1. Mg3Ni (P42/mnm): r2SCAN volume per atom 19.6 Å3/atom
2. hexagonal Hf4GaN2 (P63/mmc, hexagonal), (0001)-oriented surface: r2SCAN work function φ 4.64 eV
3. tetragonal Dy5Ni2Sb (I4/mcm, tetragonal): r2SCAN volume per atom 23.9 Å3/atom
4. hexagonal Sc2Fe3Al (P63/mmc, hexagonal), (20-21)-oriented surface: r2SCAN γ_surf 1.98 J/m2
5. tetragonal RbInTe2 (I4/mcm, tetragonal): r2SCAN ρ_calc 5.06 g cm⁻³, signed distance to the hull of all other phases (positive above) -65 meV/atom, E_coh 2.83 eV/atom
6. wurtzite-derived Zn2PN3: r2SCAN volume per atom 10.4 Å3/atom
7. triclinic Mn2Fe3Cr(PO4)6 (P1, triclinic): HSE06 calculated minimum direct energy gap 2.20 eV, ρ_calc 3.52 g cm⁻³, signed distance to the hull of all other phases (positive above) 58 meV/atom
8. scheelite CaWO4, (114)-oriented surface: r2SCAN γ_surf 0.68 J/m2
9. triclinic ScTi9N9 (P-1, triclinic): r2SCAN shear modulus μ 171 GPa, modulus of elasticity 420 GPa
10. orthorhombic NaMnO2: r2SCAN+U bulk modulus K 104 GPa
11. LaGaSe2 (R-3m), light: 405, lifetime: 1, gap: HSE06, bands: semilocal: AMSET (on r2SCAN's bands) electron mobility (μ_e) of the cell's absorber 12.0 cm2/V·s, hole mobility μ_p in the solar cell 48.9 cm2/V·s
12. orthorhombic Na2SnBr4 (Cmmm, orthorhombic): r2SCAN+rVV10 bulk modulus K 17 GPa
13. orthorhombic KSn3As3 (Pnma, orthorhombic): DD-r2SCANH with spin-orbit coupling calculated band-gap energy 0.95 eV
14. GaP: G0W0 with spin-orbit coupling calculated band-gap energy 2.39 eV; vs experiment: band gap 2.3 eV (zincblende, 300 K)
15. CaAl2O(BO3)2 (R-3c): HSE06 calculated band-gap energy 6.59 eV
16. tetragonal Ba3V2O7 (I4/mmm, tetragonal): r2SCAN volume per atom 13.8 Å3/atom
17. PbS (Cmcm): the RPA on formation and cohesion (on r2SCAN's orbitals) RPA cohesive energy 3.50 eV/atom, random-phase-approximation (RPA) formation energy -0.631 eV/atom; vs experiment: PbS (Fm-3m): cohesive energy 137 kcal/mol, formation enthalpy -100.4 kJ/mol (298 K)
18. PbSb2O6-type SrSb2O6 (P-31m): an optimally tuned hybrid with spin-orbit coupling calculated band-gap energy 5.92 eV; vs experiment: band gap 5.0 eV (powder, optical)
19. Sr2Cu(BO3)2 (P21/c): r2SCAN+U ρ_calc 4.36 g cm⁻³, signed distance to the hull of all other phases (positive above) -10 meV/atom
20. CuRuO4 (Cmmm): HSE06 magnetic moment 0.00 μB per atom
21. kagome-staircase Mn3V2O8: r2SCAN+U ρ_calc 4.24 g cm⁻³, signed distance to the hull of all other phases (positive above) -18 meV/atom
22. orthorhombic LiGaSe2 (Pna21, orthorhombic): HSE06 calculated band-gap energy 3.21 eV; vs experiment: band gap 3.3 eV (powder, diffuse reflectance)
23. tetragonal FeCuZn (P4/nmm, tetragonal), (102)-oriented surface: r2SCAN γ_surf 1.73 J/m2
24. rhombohedral Na3(BH4)2 (R-3m, rhombohedral): r2SCAN+rVV10 enthalpy of formation -0.33 eV/atom
25. orthorhombic SrGa2S4 (Cccm, orthorhombic): r2SCAN shear modulus μ 24 GPa, modulus of elasticity 60 GPa
26. rhombohedral Y4Mg3Tl (R-3m, rhombohedral): r2SCAN enthalpy of formation -0.23 eV/atom
27. Ti2SnO6 (P42/mnm): r2SCAN+U+rVV10 magnetic moment 0.00 μB per atom
28. orthorhombic Co2As (Amm2, orthorhombic): r2SCAN shear modulus μ 71 GPa, modulus of elasticity 187 GPa
29. HfVMo (Imma), (010) surface: r2SCAN work function φ 3.86 eV
30. monoclinic BaSn3S4 (Pm, monoclinic): r2SCAN+rVV10 ρ_calc 4.89 g cm⁻³, signed distance to the hull of all other phases (positive above) 43 meV/atom, E_coh 4.08 eV/atom
31. cubic NaLi2Bi (Fm-3m, cubic), (111)-oriented surface: r2SCAN γ_surf 0.43 J/m2
32. tetragonal Li2CN2 (I4/mmm, tetragonal): r2SCAN ρ_calc 1.53 g cm⁻³, signed distance to the hull of all other phases (positive above) -367 meV/atom, E_coh 4.83 eV/atom; vs experiment: density 1.51 g/cm³ (tetragonal)